r2SCAN+rVV10 run on beryllium iodide (BeI2) in I-42d, #122, spin-unpolarized finished: calculated band gap = 4.14 eV
r2SCAN+rVV10 run on mercury(II) bromide iodide (HgIBr) in Cm, #8 finished: calculated band gap = 2.12 eV [measured: HgIBr (alloy, Cmc21): band gap = 2.7 eV (approximate absorption edge from UV-vis diffuse reflectance)]